Computed values

Experimentally, Ga2O3 (C2/m) has a volume of 10.44 Å³/atom (273 K, diffraction).
Q: What does r2SCAN meta-GGA give for alpha-Ga2O3 (R-3c)?
A: The volume is 10 Å³ per atom.